Simulation summary

## HfSiO₄ (hafnium silicate) (I4₁md)
SevenNet-l3i5 (machine-learned potential) results
volume: 10.4 Å³/atom
measured: HfSiO4 (I41/amd): volume 10.73 Å³/atom (diffraction)